crystal	symmetry	system	theory	result	experiment
ordered PbHf₀.₆Ti₀.₄O₃	Cm	-	HSE06	calculated band-gap energy 3.87 eV	-
ScRuGa₂ intermetallic	P2₁/m	(120) face	r2SCAN	work function Φ 4.27 eV	-
Na₂Sr₆Ni intermetallic	Fm3̄m	-	r2SCAN+rVV10	volume per atom 46.1 Å3/atom	-
potassium copper telluride (KCuTe)	P4/nmm	-	HSE06	calculated band-gap energy 1.81 eV	-
BiIr2O6	P-31m	-	r2SCAN	compression modulus 146 GPa	-
C-type Lu₂Si₂O₇	-	-	HSE06	calculated band-gap energy 6.54 eV	optical gap 7.15 eV (10 K, exciton peak in synchrotron VUV luminescence excitation)
Cu16B15AsSe32	I-4	(101) surface	r2SCAN	surface energy σ 0.31 J/m2	-
(110) In₂GeTe surface	I4̄2d	-	band alignment in G0W0 (on r2SCAN's bands)	ionisation energy of the most stable surface (G₀W₀) 5.31 eV; G0W0 electron affinity 4.87 eV	-
copper cadmium indium selenide (CuCd₂InSe₄)	I4̄2m	-	r2SCAN+rVV10	ρ 5.69 g/cm3; decomposition energy ΔEd (compound minus competing phases) 8 meV per atom; cohesion energy 3.15 eV/atom	-
Ba₂Mg₆Sn₃ intermetallic	P6̄2m	-	r2SCAN	formation energy from the elements -0.43 eV/atom	-
BaInBi intermetallic	Pnma	-	r2SCAN+rVV10	compression modulus 32 GPa	-
(111) AuCu3-type NdPt₃ surface	-	-	r2SCAN	surface energy σ 1.50 J/m2	-
iron gallium germanide (Fe₅Ga₃Ge₂)	C2/m	(310) face	r2SCAN	work function Φ 4.32 eV	-
Fe₃Pd₄ intermetallic	C2/m	(311̄) face	r2SCAN	r²SCAN adsorption energy of F -0.978 eV	-
cesium gallium sulfide (CsGaS₃)	P2₁/c	-	HSE06	calculated band-gap energy 3.66 eV	optical gap 2.78 eV (at an unstated temperature, by diffuse reflectance spectroscopy, on a powder)
erbium ruthenium germanide (Er₂Ru₃Ge₅)	Ibam	-	r2SCAN	ρ 9.62 g/cm3; decomposition energy ΔEd (compound minus competing phases) -39 meV per atom; electronic density of states at the Fermi level N(EF) 0.14 per eV per atom	-
ordered Cd₀.₇₅Zn₀.₂₅Te	P4̄3m	-	r2SCAN+rVV10	modulus of rigidity 16 GPa; Young modulus 42 GPa	-
NdMgHg intermetallic	P6̄2m	(213̄1) face	r2SCAN	surface energy σ 1.03 J/m2	-
samarium aluminum oxide (Sm₃AlO₆)	R3̄	-	r2SCAN	volume per atom 14.0 Å3/atom	-
Nb12InSn3	Pmmm	(103) surface	r2SCAN	surface energy σ 2.10 J/m2	-
yttrium cadmium nitride (Y₃CdN)	Imma	(112) face	r2SCAN	surface energy σ 1.44 J/m2	-
rubidium platinum germanide (RbPt₅Ge₃)	Cmcm	-	r2SCAN	compression modulus 126 GPa	-
La₂Rh₂Cd intermetallic	P4/mbm	(221) face	LDA	surface energy σ 1.12 J/m2	-
zirconium vanadium phosphide (ZrVP)	Pnma	-	r2SCAN	compression modulus 185 GPa	-
zirconium titanium nitride (ZrTi₄N)	C2/c	(001) face	r2SCAN	work function Φ 3.14 eV	-
Sn₄(CO₃)I₆·H₂O	P2₁/m	-	r2SCAN+rVV10	ρ 5.16 g/cm3; decomposition energy ΔEd (compound minus competing phases) 93 meV per atom; cohesion energy 3.58 eV/atom	-
zirconium selenide (Zr₅Se)	C2/m	-	r2SCAN	ρ 6.83 g/cm3; decomposition energy ΔEd (compound minus competing phases) 213 meV per atom; cohesion energy 5.48 eV/atom; electronic density of states at the Fermi level N(EF) 0.87 per eV per atom	-
NbGaGe	Fdd2	-	r2SCAN+rVV10	modulus of rigidity 105 GPa; Young modulus 256 GPa	-
K₃GdI₃Cl₃	R3	-	r2SCAN+U ΔSCF, scaled to measurement	estimated lowest 4f→5d absorption energy of Ce³⁺ 3.50 eV	-
silver gold germanide (AgAu₅Ge)	P4/mmm	(113) face	r2SCAN	work function Φ 4.91 eV	-
(0001) Ba₃Ti₃O₆(BO₃)₂ surface	P6̄2m	-	r2SCAN	surface energy σ 0.75 J/m2	-
scandium germanide (Sc₁₁Ge₁₀)	I4/mmm	(103) face	r2SCAN	work function Φ 3.22 eV	-